GGA-PBEsol gives BiScKCsSe4 (P2/m) a theoretical smallest direct gap of 1.669 eV. HSE predicts that AuCs3I2 (I4/mmm) has a theoretical smallest direct gap of 3.389 eV, a directionally averaged hole effective mass (harmonic mean) of 1.324 m_0, a modulus of rigidity (Hill average) of 4.14 GPa, a VRH Young's modulus of 10.65 GPa, an elastic stiffness constant C11 of 13.61 GPa and an elastic stiffness constant C12 of 8.81 GPa. EV93 predicts that monoclinic Cu2GeS3 (Cc) has a theoretical smallest direct gap of 0.447 eV. Experimentally, it has a band gap of 1.59 eV (exciton photoluminescence). DSH predicts that Mo3SSe4Te (Cm) (-3.6% biaxial strain in the (100) plane, other dimensions held) has a theoretical smallest direct gap of 1.699 eV.